DFT results

SnSi5C6 (P31m) by HSE06@PBE → calculated direct band gap 3.353 eV
indium gallium oxide InGaO₃ (R32), +1.2% biaxial strain in the (0001) plane by GGA-PBE (remark: doubtful) → directionally averaged hole effective mass (harmonic mean) 2.506 mₑ
intermetallic AuSn₂ (Fm3̄m) by PBE+D3 → N(E) within ~0.2 eV of EF 0.547 states/eV per atom
ordered Mg₀.₇₅Zn₀.₂₅O (Pm3̄m), +1.6% biaxial strain in the (001) plane by GGA-PBE → mass per unit volume 4.223 g/cc, average nearest-neighbor distance ⟨dNN⟩ 2.110 angstrom, minimum distance from O to its nearest neighbors 2.110 angstrom, longest O–neighbour distance in the first coordination sphere 2.171 angstrom, relative change in the (001) interplanar spacing -1.216 %
Re₄S₃Se₄Te (Cm) by PBE+D3(BJ) → heat of formation -0.26 eV atom⁻¹
indium gallium aluminum oxide In₂GaAlO₆ (Cm), -1% biaxial strain in the (001) plane by SevenNet-l3i5+D3(BJ) (machine-learned potential) → cell volume per atom 11.7 A^3/atom
wurtzite Si₀.₅Ge₀.₅ (P6₃mc), +1.6% biaxial strain in the (10-10) plane by GGA-PBE (remark: without LO-TO splitting) → ω_max(Γ) 390 1/cm [experimental value: Si0.5Ge0.5 (diamond-type random alloy, Fd-3m): highest zone-centre phonon = 490 cm⁻¹ (film, 300 K, Raman scattering)]
Co3S4 (Fd-3m), +1.5% biaxial strain in the (001) plane, other dimensions held by GGA-PBE → N(E) within ~0.4 eV of EF 0.712 states/eV per atom, ⟨σ∥⟩ (tension positive) 4.232 GPa
Ba2ZnBiSb (Ima2), +2.4% biaxial strain in the (100) plane by GGA-PBE → cell volume per atom 39.2 A^3/atom
InTe-II, -1% uniaxial strain along [001] by PBE+D3(BJ) → lowest zone-center optical phonon frequency (negative if imaginary) 84.90 1/cm
barium calcium titanium oxide BaCaTi₂O₆ (I4̄2m) by GGA-PBEsol → cell volume per atom 12.0 A^3/atom
potassium sodium iron fluoride KNaFeF₄ (I4mm), at 3 GPa by GGA-PBEsol → maximum local spin moment 3.225 μ_B
ZrSSe (P3m1), +2.4% uniaxial strain along [11-20], other dimensions held by GW (G0W0@PBE) → calculated direct band gap 1.854 eV
intermetallic LuNi₂In₄ (Pnma) by GGA-PBE → maximum local spin moment 0.000 μ_B
MoSTe (R3m), +2% uniaxial strain along [1-100] by PET-OMat-S+D3(BJ) (machine-learned potential) → total energy per atom referenced to zero strain 4.050 meV atom⁻¹, uniaxial stress σ (positive in tension) 3.308 GPa
Sr2ZrSnO6 (I4/m) by GGA-PBE (remark: doubtful) → directionally averaged hole effective mass (harmonic mean) 2.380 mₑ
tin oxide SnO₂ (P4₂/nmc) by GGA-PBEsol (remark: doubtful: two programs disagree under PBEsol; without LO-TO splitting) → ω_max(Γ) 703 1/cm [experimental value: SnO2 (rutile, P42/mnm): highest zone-centre phonon = 779.5 cm⁻¹ (powder, 80 K, Raman spectroscopy)]
ordered HfS₁.₅Se₀.₅ (P3m1) by PBE+D3(BJ) (remark: doubtful) → cell length c 11.69 angstrom
hafnium titanium vanadium nitride Hf₂TiVN₄ (P4mm), -3.6% uniaxial strain along [100] by LDA → N(E) within ~0.2 eV of EF 0.506 states/eV per atom
WMoSe4 (P-6m2), -0.75% uniaxial strain along [0001] by LDA → calculated band gap Eg 0.71 eV [experimental value: Mo0.5W0.5Se2 (monolayer, P63/mmc): optical gap = 1.63 eV (monolayer, 12 K, photoluminescence)]
indium gallium sulfide InGaS₃ (C2/m), -0.5% biaxial strain in the (001) plane by PET-OMAD-S (machine-learned potential) → cell volume per atom 21.3 A^3/atom
intermetallic BaMg₂Bi₂ (P3̄m1) by HSE → calculated direct band gap 1.047 eV
lithium tantalum niobium oxide Li₂TaNbO₆ (R3̄) by MACE-MPA-0 (machine-learned potential) → C44 105.4 GPa
copper bismuth hydride CuBiH₄ (Cmmm), at 3 GPa by PBE+D3(BJ) → cell volume per atom 10.3 A^3/atom